NbCu7 [Fm-3m, #225]; r²SCAN; net magnetization: 0.23 Bohr magnetons per atom
V2AlB2 [Cmmm, #65]; r²SCAN; density of electronic states g(E) within roughly 0.2 eV on either side of the Fermi level: 0.376 states/eV per atom; near-EF spin polarization: 12.21 %; highest spin moment of any atom: 0.908 Bohr magnetons
Ta2MoS4Se2 [P-6m2, #187], +3% isotropic strain within the (0001) plane; PBEsol+DMFT; largest local d moment surviving at long times in the paramagnet: 0.074 Bohr magnetons; max. instantaneous d moment: 1.777 Bohr magnetons; mass enhancement factor: 1.011
CaOsCoC2 [I-4m2]; PET-OMat-S (machine-learned potential); modulus of rigidity (Hill average): 48.81 GPa; Hill Young's modulus EH: 128.4 GPa; C11: 253.1 GPa; C12: 136.0 GPa; C13: 47.49 GPa; C33: 150.8 GPa
Mo3Ir [P3m1, #156], with the lattice vectors of Ru3Ir; PBEsol; calculated band gap: 0.00 eV [measured: unstrained Mo3Ir (Pm-3n): band gap 0 eV (a metal, no gap)]
ordered Cd0.2Zn0.8O [Immm, #71], +3% uniaxial deformation along [010]; HSE06; calculated minimum vertical band gap: 1.828 eV
C10H6N2O4 [P-1, #2], at 4.5 gigapascals; r²SCAN+D3(BJ); lattice parameter a: 6.559 Å; b: 7.039 Å; length of lattice vector c: 8.774 Å; density ρ: 1.993 g/cm^3; ⟨dNN⟩: 1.173 Å; dilatation ΔV/V: -16.95 %
Al7Sb5As2 [R3m, #160], -1% isotropic strain within the (0001) plane; TPSSh; calculated minimum vertical band gap: 1.293 eV
Ca3V2O8 [C2/m], -0.75% uniaxial strain along [010]; PET-OMat-S (machine-learned potential); volume: 13.7 Å³/atom
Mn3Co5 [Pmm2, #25]; MACE-MPA-0 (machine-learned potential) (remark: without LO-TO splitting); highest-frequency Γ mode without LO–TO splitting: 217 cm⁻¹
Ta4Ir [I4/m, #87]; PBEsol (remark: without LO-TO splitting); highest-frequency Γ mode without LO–TO splitting: 201 cm⁻¹
PdSe2 [Fd-3m, #227]; r²SCAN-L (remark: doubtful: it includes the strain energy of another functional's geometry); ΔE relative to Pnnm: -20.00 meV per atom
NbSnAs [P4/nmm]; r²SCAN; density ρ: 7.947 g/cm^3; ⟨dNN⟩: 2.716 Å; lattice parameter a: 3.836 Å; length of lattice vector c: 8.135 Å; mean bond length between the Sn site and its 8 nearest neighbours: 2.836 Å
Pd3Co3Pt2Ni2 [P4mm, #99]; MACE-MPA-0 (machine-learned potential); bulk modulus B0: 194 GPa
FeGaIn [Pmmm, #47], with the lattice vectors of FeGaAl; r²SCAN; density of electronic states g(E) within roughly 0.2 eV on either side of the Fermi level: 0.363 states/eV per atom; avg. Fermi velocity vF: 6.309 10⁵ m/s; near-EF spin polarization: 12.59 %; highest spin moment of any atom: 1.753 Bohr magnetons
rhombohedral LaFeO3 [R-3c, #167]; MS-B86bl; net magnetization: 0.90 Bohr magnetons per atom [measured: LaFeO3 (orthorhombic perovskite, Pnma): saturation moment per atom 0.0088 μB (single crystal, in a saturating field, weak ferromagnetic moment of canted antiferromagnet)]
Nb5CuAl4 [P4/mmm, #123], +1.6% isotropic strain within the (110) plane; PBEsol; density of electronic states g(E) within roughly 0.2 eV on either side of the Fermi level: 0.575 states/eV per atom; strain energy: 1.118 meV per atom; average in-plane stress (tensile positive): 0.971 GPa
ZnCdMnNbO6 [P1], spins ferromagnetic; PBEsol; highest spin moment of any atom: 3.222 Bohr magnetons
GaAl4P2As3 [R3m], +5.4% shear strain between [11-20] and [0001]; AK13; hole eff. mass (directional harmonic avg.): 0.344 m0
InGa5P2Sb4 [P3m1, #156], at 1 gigapascals; MACE-MPA-0 (machine-learned potential); volume: 27.3 Å³/atom
RaMoF6 [R-3m, #166], +1% isotropic strain within the (11-20) plane; r²SCAN; lattice parameter a: 7.689 Å; length of lattice vector c: 7.527 Å; density ρ: 5.688 g/cm^3; ⟨dNN⟩: 2.071 Å; minimum first-shell distance around F: 1.944 Å; largest F–ligand distance in the first coordination shell: 1.977 Å
Ir4P4Se3S [R3, #146]; PET-OMat-S (machine-learned potential); C44: 137.3 GPa; VRH Poisson's ratio: 0.228; longitudinal acoustic velocity (polycrystalline average): 5.841 km s⁻¹; isotropic aggregate VS: 3.469 km s⁻¹; elastic Debye temperature θD: 450.2 K
Nb7Mo [I4/mmm, #139]; PBEsol; density of electronic states g(E) within roughly 0.2 eV on either side of the Fermi level: 1.275 states/eV per atom; modulus of rigidity (Hill average): 26.80 GPa; Hill Young's modulus EH: 76.83 GPa; C11: 222.7 GPa; C12: 205.0 GPa; C13: 149.7 GPa
Ta3Pd [Cmmm, #65]; PBEsol (remark: without LO-TO splitting); highest-frequency Γ mode without LO–TO splitting: 186 cm⁻¹